First-principles data

We ran GGA-PBE on LiPd in P-6m2 and found that its V/N is 14.2 Å3/atom. Measurements on it find a volume of 13.70 Å³/atom (diffraction).
When MgAg2Zn in Fm-3m is calculated with vdW-DF-C09, the V/N is 16.3 Å3/atom. As measured, MgAg2Zn (Fm-3m) has a volume of 16.78 Å³/atom (diffraction).
When antifluorite lithium selenide in Fm-3m (ε_[111] = -2%, uniaxial) is calculated with PET-MAD-S 1.6 (machine-learned potential), the V/N is 17.6 Å3/atom. Experimentally, unstrained Li2Se (Fm-3m) has a volume of 18.05 Å³/atom (diffraction).
When AgIn in P3m1 is calculated with BLYP, the V/N is 24.7 Å3/atom.
When B2 nickel monoaluminide is calculated with PET-OMAD-S (machine-learned potential), the V/N is 11.7 Å3/atom. Measurements on it find a volume of 11.96 Å³/atom (diffraction).
When delta-TiH2 in Fm-3m (at 4.5 GPa) is calculated with r²SCAN, the V/N is 6.9 Å3/atom. When TiH2 (Fm-3m) at ambient pressure is measured, the volume is 7.42 Å³/atom (diffraction).
We ran GGA-PBEsol on antifluorite potassium telluride and found that its V/N is 43.8 Å3/atom. In the lab, K2Te (Fm-3m) shows a volume of 45.15 Å³/atom (diffraction).
When MgBe2N2 in P-3m1 is calculated with PET-MAD-S 1.6 (machine-learned potential), the V/N is 7.6 Å3/atom. When it is measured, the volume is 7.70 Å³/atom (diffraction).